According to r2SCAN+D3(BJ), HfCl4 [P2/c] has a formation energy from the elements of -2.16 eV/atom. In experiments on it, the formation enthalpy is -991 kJ/mol.

At the MACE-MPA-0+D3(BJ) (machine-learned potential) level, tetragonal NaTaO3 [P4/mbm] shows a formation energy from the elements of -2.86 eV/atom. Experiment gives NaTaO3 (orthorhombic perovskite, Pnma) a formation enthalpy of -1378 kJ/mol, or -2.856 eV/atom (powder, 298 K, oxide melt solution calorimetry with thermochemical cycle).